Computed values

- Ru$_{3}$WTa$_{4}$ in No. 139: r2SCAN-L heat of formation -0.3 eV/atom
- MgSiO$_{3}$ in No. 148, keeping the MgGeO$_{3}$ lattice: HSE06 calculated smallest valence-to-conduction band gap at the same k-point 6.538 eV; vs experiment: unstrained MgSiO3 (enstatite, Pbca): band gap = 8.8 eV (300 K, normal-incidence specular reflectance)
- PtWHf$_{2}$ in No. 225: PBEsol Debye temperature from elastic constants 285.7 K
- 3R-MoS2 in R3m: r²SCAN calculated electronic band gap 1.0 eV
- RhPtSi in No. 216: PBEsol elastic modulus C$_{44}$ 56.54 GPa, Drude ħω_p (rms average over x, y and z) 7.061 eV, mean ρ$_{0}$ × λ over crystal directions 9.416 10⁻¹⁶ Ω m², Poisson's ratio (Voigt–Reuss–Hill average) 0.339, polycrystalline longitudinal sound velocity 5.315 km/s, transverse sound velocity v$_{t}$ of the polycrystalline aggregate 2.624 km/s
- AuBa$_{2}$P in No. 225, under biaxial strain of +1.5% in the (111) plane, other dimensions fixed: PBEsol (remark: doubtful) ε(0) 40
- Li$_{3}$SbO$_{4}$ in No. 218: HSE06 calculated electronic band gap 4.4 eV
- Nb$_{3}$CuO$_{8}$ in No. 15: HSE06 calculated electronic band gap 1.8 eV; vs experiment: Nb3CuO8 (P21/c): band gap = 1.27 eV (powder, optical absorption edge)
- stannite Cu2HgSiTe4 in I-42m: r²SCAN volume 28 Å^3/atom
- GaLaSe$_{2}$ in No. 4: r²SCAN heat of formation -1.5 eV/atom
- GaCuMg$_{2}$S$_{4}$ in No. 121: DSH calculated smallest valence-to-conduction band gap at the same k-point 3.776 eV
- KN$_{3}$ in No. 166: PET-OMAD-S (machine-learned potential) K$_{0}$ 17 GPa; vs experiment: KN3 (I4/mcm): bulk modulus = 18.6 GPa (powder, X-ray equation of state)
- Al$_{2}$BaTe$_{4}$ in No. 97: PET-OMAD-S (machine-learned potential) isotropic average of the lattice thermal conductivity tensor at room temperature 1.205 W m-1 K-1, phonon thermal conductivity κ$_{ph}$ in the plane normal to c at room temperature 0.776 W m-1 K-1, c-axis phonon thermal conductivity κ$_{ph}$ at room temperature 2.063 W m-1 K-1, lattice thermal conductivity (κ$_{xx}$ + κ$_{yy}$ + κ$_{zz}$)/3 at room temperature with one isotope per element 1.214 W m-1 K-1
- MgGa4P4S in R3m: LDA (remark: doubtful: it includes the strain energy of another functional's geometry) heat of formation -0.6 eV/atom
- SrLiNaSiO$_{4}$ in No. 82, (001) in-plane biaxial strain of -3%: r²SCAN cell parameter a 5.187 Å, lattice parameter c 6.981 Å, ρ 3.706 g/cm3, nearest-neighbor distance averaged over all atoms 1.855 Å, shortest bond length from Si to its first coordination sphere 1.638 Å, longest Si bond length in the first coordination shell 1.638 Å
- AlCu$_{2}$Ba in No. 166: PET-MAD-S 1.6 (machine-learned potential) volume 23 Å^3/atom
- HgSnSe$_{2}$ in No. 186: HSE06 (remark: doubtful: it includes the strain energy of another functional's geometry) heat of formation -0.2 eV/atom
- Rh$_{3}$P$_{3}$ICl$_{5}$ in No. 157: r2SCAN+D3(BJ) (remark: doubtful) directional harmonic mean hole mass ⟨1/m$_{h}$*⟩⁻¹ 1.212 m_0
- HgK$_{2}$Te in No. 225: r²SCAN average electron effective mass 0.36 m_0
- Ba4N2HI in R-3m, +2.25% uniaxial strain along [0001]: r2SCANh calculated smallest valence-to-conduction band gap at the same k-point 2.082 eV
- Ca$_{2}$N$_{2}$H in No. 15, keeping the Ba$_{2}$N$_{2}$H lattice: PBEsol lowest zone-center optical phonon frequency (negative if imaginary) -201.0 cm-1
- Cu$_{5}$Mg in No. 189: SevenNet-l3i5 (machine-learned potential) (remark: without LO-TO splitting) maximum zone-center phonon frequency (no LO-TO splitting) 300 cm-1
- SnSc$_{2}$N$_{3}$ in No. 71: HSE06 K$_{0}$ 178 GPa
- KTiF2Cl2 in P4/mmm: PBEsol+DMFT largest persistent d-electron local moment in the paramagnet 0.977 Bohr magnetons, instantaneous d-shell moment (maximum over sites) 1.259 Bohr magnetons